Computed values

DFT (PBEsol) run on ordered AlAs0.4Sb0.6 (No. 119), +1.5% biaxial strain in the (001) plane finished: V/N = 27 Å^3/atom
PBE+U run on tetragonal barium titanate, +0.8% biaxial strain in the (100) plane finished: V/N = 14 Å^3/atom; vs experimental value: unstrained BaTiO3 (P4mm): volume = 12.81 Å³/atom (298 K, diffraction)
rSCAN run on K2TaSbO6 (No. 123) finished: conduction-band effective mass = 0.25 mₑ
DFT-LDA run on CoPd3GeSi3 (No. 6), +2% biaxial strain in the (001) plane, other dimensions held finished: DOS near E_F (about ±0.2 eV) = 0.292 states/eV per atom, energy difference ΔE with respect to the unstrained lattice = 13.23 meV atom⁻¹, mean in-plane stress σ_∥ (positive = tensile) = 7.329 GPa
r2SCAN meta-GGA run on Lu2NbVO8 (No. 82) finished: calculated band gap = 3.1 eV
DFT (PBE) run on LiBS2 (R3m), at 2 GPa finished: cell length a = 3.342 Å, lattice constant c = 18.50 Å, density = 2.279 g/cm^3, ⟨d_NN⟩ = 1.964 Å, minimum distance from B to its nearest neighbors = 1.760 Å, longest B bond length in the first coordination shell = 1.760 Å
DFT (PBE) run on chalcopyrite silver gallium sulfide, -1% biaxial strain in the (001) plane finished: V/N = 22 Å^3/atom; vs experimental value: unstrained AgGaS2 (I-42d): volume = 21.30 Å³/atom (diffraction)
HSEsol run on SrPbZr2O6 (P4/mmm) finished: calculated E_g^dir = 4.369 eV
DFT-LDA run on Y2C2IBr, 2D form (remark: doubtful: the k-mesh, or the interpolation on it, may be too coarse) finished: DOS near E_F (about ±0.2 eV) = 0.302 states/eV per atom
DFT (PBE) run on ordered Ta0.5Nb0.5N (No. 5), -2.4% uniaxial strain along [100] finished: cell length a = 4.018 Å, lattice parameter b = 10.34 Å, lattice constant c = 6.530 Å, density = 11.65 g/cm^3, ⟨d_NN⟩ = 2.180 Å, minimum distance from N to its nearest neighbors = 2.178 Å
DFT-LDA run on Zn2HgS2Se (No. 8) finished: conduction-band effective mass = 0.08 mₑ
DFT (PBEsol) run on AgAuSn6Bi2 (P2) finished: V/N = 26 Å^3/atom
PBE+D3 run on Li2GaAlGe2 (No. 46) (remark: doubtful: it includes the strain energy of another functional's geometry) finished: relative energy vs. R3m ordering = -0.206 meV atom⁻¹
DFT (PBE) run on L12 ScPt3 (No. 221) finished: DOS near E_F (about ±0.2 eV) = 0.662 states/eV per atom, ⟨v_F⟩ = 3.989 10⁵ m/s
DFT-LDA run on W3MoS8 (Imm2), -1.5% uniaxial strain along [100] finished: energy difference ΔE with respect to the unstrained lattice = 3.068 meV atom⁻¹, σ (uniaxial, tension positive) = -3.916 GPa
DFT (PBEsol) run on Cs4HfZrI12 (No. 166), -1% biaxial strain in the (10-10) plane finished: cell length a = 8.183 Å, lattice constant c = 39.49 Å, density = 5.101 g/cm^3, ⟨d_NN⟩ = 3.101 Å, minimum distance from I to its nearest neighbors = 2.824 Å, longest I bond length in the first coordination shell = 2.848 Å
r2SCAN meta-GGA run on HoAuSn (F-43m) finished: net spin moment = 1.2 μ_B/atom
B3LYP run on CsLuScCAs (No. 25) finished: calculated band gap = 1.7 eV
MACE-MPA-0 (machine-learned potential) run on CaPbNb2O6 (No. 123) (remark: without LO-TO splitting) finished: highest phonon wavenumber at q = 0 (without LO–TO splitting) = 604 1/cm
PBE+D3(BJ) run on Li2Nb4O11 (No. 12), at 9 GPa finished: cell length a = 14.70 Å, lattice parameter b = 3.716 Å, lattice constant c = 8.741 Å, density = 4.673 g/cm^3, ⟨d_NN⟩ = 1.821 Å, minimum distance from Nb to its nearest neighbors = 1.725 Å
DFT (PBEsol) run on LiPd2Sn2 (P4/nmm) finished: V/N = 21 Å^3/atom
r2SCAN meta-GGA run on SrFe2Mn2O8 (No. 148) finished: largest atomic spin magnetic moment = 3.880 Bohr magnetons
r2SCAN meta-GGA run on RuIrO4 (Cmmm), -2.4% biaxial strain in the (010) plane (remark: doubtful) finished: longest Ir bond length in the first coordination shell = 1.975 Å
SCAN run on Sb2Te3, sheet finished: calculated E_g^dir = 0.824 eV